Crystal	Symmetry	Theory	Remark	Result	experiment
trigonal HgSb₂O₆	P3̄1m	hybrid DFT (HSE06)	-	computed least direct gap 2.99 eV; density 7.50 g/cm³; energy above competing phases -34 meV/atom	-
Rb2GeSe3	C2/m	DFT (r2SCAN)	-	electronic permittivity by r2SCAN 3.97	-
orthorhombic MnFeAsTe	Pmm2	hybrid DFT (HSE06)	-	computed least direct gap 1.23 eV	-
Ca2BiO2(AsO4)	Cmc21	hybrid DFT (HSE06)	-	computed band gap 4.53 eV	-
KAuTe	Imma	hybrid DFT (HSE06)	-	computed band gap 1.32 eV	-
RbLiSiP2	Cccm	r2SCAN+rVV10	-	volume 22.7 Å³/atom	-
Nb5MoRhGa	Pmm2	DFT (PBE)	-	volume 16.9 Å³/atom	-
tetragonal B₂O₃	P4₁2₁2	hybrid DFT (HSE06)	-	computed band gap 7.70 eV	B2O3 (α, hexagonal, P3121): band gap = 9.0 eV
BaYb2F8	C2/m	DFT (PBE)	-	largest atomic moment 0.92 μB; magnetisation 0.15 T; lead of parallel spins over the best other order 0.0 meV per magnetic atom	-
AgGdCuI5	Cc	DFT (r2SCAN)	the magnetic order is undecided	largest atomic moment 7.00 μB; magnetisation 0.28 T; lead of parallel spins over the best other order 0.0 meV per magnetic atom	-
LiScTi3O8	R3m	hybrid DFT (HSE06)	-	computed band gap 3.83 eV	-
Nb₂CuC MAX phase	-	r2SCAN+rVV10	-	volume 13.8 Å³/atom	-
trigonal NaLuTe₂	P3̄m1	r2SCAN+rVV10	-	energy of formation -1.48 eV/atom	-
monoclinic Fe₂V₂O₅F₃	Pm	r2SCAN+U	-	net moment 0.00 μB/atom	-
Bi2WO6	Aea2	hybrid DFT (HSE06)	-	computed band gap 3.14 eV	-
rhombohedral LiBF₄	R3̄	r2SCAN+rVV10	-	volume 13.0 Å³/atom	LiBF4 (P3121): volume = 12.67 Å³/atom (200 K, diffraction)
monoclinic RbAuI₃	C2/m	DFT (r2SCAN)	-	density 5.22 g/cm³; energy above competing phases -12 meV/atom; cohesive energy 2.37 eV/atom	-
BaNiS2	P4/nmm	DFT (PBEsol)	-	bulk modulus 70 GPa; shear modulus 33 GPa; Young's modulus 86 GPa	-
LaC9	P-3m1	DFT (r2SCAN)	-	density 3.88 g/cm³; cohesive energy 7.34 eV/atom; states at Fermi level 0.23 per eV per atom	-
hexagonal LaRu₃Ga₂	P6/mmm	DFT (r2SCAN)	-	largest atomic moment 0.87 μB; magnetisation 0.26 T; size of the spin polarisation at Fermi level 18 %; lead of parallel spins over the best other order 11 meV per magnetic atom	-
monoclinic Cu₃Ga₄AlO₁₂	Cm	DFT (r2SCAN)	-	net moment 0.00 μB/atom	-
monoclinic Cu₂PdF₆	P2₁	DFT (r2SCAN)	-	net moment 0.00 μB/atom	-
orthorhombic CuPS	Imm2	HSEsol	-	computed band gap 0.87 eV	-
SrLaMnO4	Cmcm	r2SCAN+U	-	density 6.07 g/cm³; energy above competing phases 6 meV/atom; states at Fermi level 0.14 per eV per atom	-
BaFe2Se4	I4/m	hybrid DFT (HSE06)	-	volume 27.2 Å³/atom	-
hexagonal EuF₂	P6₃mc	r2SCAN+U, with Eu²⁺ and U = 5 eV	-	band gap with the 4f electrons by r2SCAN+U 2.43 eV	-
tetragonal PbInO₂Cl	P4mm	r2SCAN+rVV10	-	volume 20.2 Å³/atom	-
tetragonal CsCdAs	P4/nmm	r2SCAN+rVV10	-	energy of formation -0.57 eV/atom	-
tetragonal BaLaTa₂N₅	P4/mmm	DFT (r2SCAN)	-	shear modulus 93 GPa; Young's modulus 239 GPa	-
orthorhombic MoRhP	Pnma	DFT (r2SCAN)	-	bulk modulus 254 GPa	-
tetragonal LiFeCrF₆	P4₂nm	r2SCAN+U	the magnetic order is undecided	largest atomic moment 3.47 μB; magnetisation 0.12 T; lead of parallel spins over the best other order -10 meV per magnetic atom	-
RbEuCu2Se4	P4mm	DFT (r2SCAN)	the magnetic order is undecided	largest atomic moment 6.71 μB; magnetisation 0.42 T; size of the spin polarisation at Fermi level 77 %; lead of parallel spins over the best other order 0.0 meV per magnetic atom	-